First-principles data

AgLi3Cl4 (No. 221); optB88-vdW; me* 0.33 m0
LiZnN (F-43m), at 10 GPa; PET-MAD-S 1.6 (machine-learned potential); mean atomic volume 9.0 Å3/atom [expt.: LiZnN (F-43m) at ambient pressure: volume = 9.67 Å³/atom (diffraction)]
VTaC2 (No. 164), using the MoVC2 cell parameters; DFT (PBEsol); average DOS within approximately ±0.2 eV of the Fermi level 0.657 states/eV per atom; average Fermi velocity 3.513 10⁵ m/s; ħω_p (directional average) 5.201 eV; ab-plane unscreened plasma frequency 5.415 eV; Drude plasma energy ħω_p along the c axis 4.745 eV; direction-averaged ρλ 7.509 10⁻¹⁶ Ω m²
AuCu3-type In3Y, (001) biaxial strain, ε = -0.5%; DFT (PBEsol); average DOS within approximately ±0.2 eV of the Fermi level 0.443 states/eV per atom; average Fermi velocity 7.184 10⁵ m/s; ħω_p (directional average) 6.466 eV; ab-plane unscreened plasma frequency 6.510 eV; Drude plasma energy ħω_p along the c axis 6.376 eV; direction-averaged ρλ 10.82 10⁻¹⁶ Ω m²
ordered Ga0.75Al0.25As (No. 160); PET-OMAD-S (machine-learned potential) (remark: without LO-TO splitting); highest-frequency Γ mode without LO–TO splitting 359 1/cm
hexagonal LiO (No. 194), (11-20) biaxial strain, ε = +1.5%; DFT (PBE); calculated direct gap Eg,dir 2.164 eV [expt.: unstrained LiO (P63/mmc): optical gap = 3.0 eV (powder, 295 K, UV/Vis diffuse reflectance)]
W2TaMo (No. 123); DFT (PBE) (remark: without LO-TO splitting); highest-frequency Γ mode without LO–TO splitting 226 1/cm
RuNbSi2 (No. 119); DFT (PBE) (remark: doubtful: it includes the strain energy of another functional's geometry); heat of formation -0.25 eV per atom
B2AsSb (R3m), at 2 GPa; DFT (PBEsol) (remark: without LO-TO splitting); highest-frequency Γ mode without LO–TO splitting 688 1/cm
rock-salt SrSe (Fm-3m), -2.4% uniaxial strain along [110]; DFT (PBEsol); mean atomic volume 29.4 Å3/atom [expt.: unstrained SrSe (Fm-3m): volume = 30.23 Å³/atom (diffraction)]
ordered PtGe0.5Si0.5 (No. 123); PET-OMat-S (machine-learned potential) (remark: doubtful: the cell is unstable against strain in DFT); elastic constant C11 156.3 GPa; elastic constant C12 154.3 GPa; elastic constant C13 87.29 GPa; elastic constant C33 208.4 GPa; elastic constant C44 -16.87 GPa
Cu3Pt (No. 221); PW91 (remark: doubtful); average DOS within approximately ±0.2 eV of the Fermi level 0.422 states/eV per atom; average Fermi velocity 5.583 10⁵ m/s
MoTiC (No. 109); DFT-LDA; heat of formation -0.44 eV per atom
ScPb3S4 (Pm-3m); PET-OMAD-S (machine-learned potential) (remark: doubtful: the cell and its end members may not have kept one structure); mixing enthalpy with respect to Fm-3m ScS and Fm-3m PbS 163.9 meV atom⁻¹
alpha-Mg3Sb2, (0001) biaxial strain, ε = -1.5%; DFT (PBEsol); calculated Eg 0.21 eV [expt.: unstrained Mg3Sb2 (α, P-3m1): band gap = 0.82 eV (298 K)]
rock-salt LiI; PBE+D3(BJ); mean atomic volume 25.5 Å3/atom [expt.: volume = 27.00 Å³/atom (diffraction)]
fluorite CaF2; DFT (PBE); calculated direct gap Eg,dir 7.355 eV [expt.: smallest direct gap = 11.7 eV (fluorite, single crystal, Γ15-Γ1 interband transition, above exciton peak, reflection spectra)]
lonsdaleite Si, under biaxial strain of +3% in the (0001) plane, other dimensions fixed; SCC-DFTB (tight binding); ΔE vs. the undeformed cell 26.56 meV atom⁻¹; average in-plane stress (tensile positive) 6.569 GPa
ZnCa2N2 (No. 139), (001) biaxial strain, ε = -0.8%; HSE06@PBE; calculated Eg 1.78 eV [expt.: unstrained ZnCa2N2 (crystalline ZnCa2N2, I4/mmm): band gap = 1.6 eV (powder)]
rock-salt CaS (Fm-3m); PBEsol+D3; calculated direct gap Eg,dir 3.124 eV [expt.: smallest direct gap = 5.34 eV]
zinc-blende GaP, (001) biaxial strain, ε = -2.25%; PBE+D3(BJ); hole effective mass (harmonic mean over directions) 0.220 m0 [expt.: unstrained GaP (F-43m): hole mass = 0.6 m_e (weighted average)]
fluorite-type LaH2 (Fm-3m), at 10 GPa; PET-OMat-S (machine-learned potential); mean atomic volume 13.2 Å3/atom [expt.: LaH2 (Fm-3m) at ambient pressure: volume = 15.09 Å³/atom (diffraction)]
AlGa2P3 (No. 119); PET-OMAD-S (machine-learned potential); lattice thermal conductivity (κxx + κyy + κzz)/3 at 300 K 42.85 W/(m K); phonon thermal conductivity perpendicular to the c-axis at 300 K 46.12 W/(m K); mean phonon thermal conductivity κph at 300 K, excluding phonon-isotope scattering 43.89 W/(m K)
Heusler AlNi2Nb; DFT (PBEsol); heat of formation -0.46 eV per atom
B3 BeSe, +1.5% uniaxial deformation along [111], cell otherwise fixed; GW (G0W0 from PBE); calculated Eg 3.73 eV [expt.: unstrained BeSe (F-43m): band gap = 4.2 eV]
monteponite (CdO); DFT (PBE) (remark: doubtful); average DOS within approximately ±0.2 eV of the Fermi level 0.045 states/eV per atom
hcp Lu; WC; mean atomic volume 27.3 Å3/atom [expt.: volume = 29.50 Å³/atom (diffraction)]
zinc-blende SiC, uniaxially strained by -1% along [110]; PBE+D3(BJ); mean atomic volume 10.2 Å3/atom [expt.: unstrained SiC (F-43m): volume = 10.35 Å³/atom (diffraction)]
NiAs-type NiSb, at a pressure of 10 GPa; PET-OMat-S (machine-learned potential); lowest zone-center optical phonon frequency (negative if imaginary) 152.6 1/cm
ordered YZn0.5Hg0.5 (No. 225); DFT (PBEsol); transverse wave speed cT in a polycrystalline solid 1.995 km/s; Debye temperature from elastic wave velocities 232.2 K
L12 ScPt3; DFT (PBEsol); elastic constant C44 134.1 GPa; Poisson's ratio (Voigt–Reuss–Hill average) 0.294; longitudinal acoustic velocity (polycrystalline average) 4.692 km/s; transverse wave speed cT in a polycrystalline solid 2.535 km/s; Debye temperature from elastic wave velocities 338.3 K
YC6 (No. 221); DFT (PBEsol); mean atomic volume 8.9 Å3/atom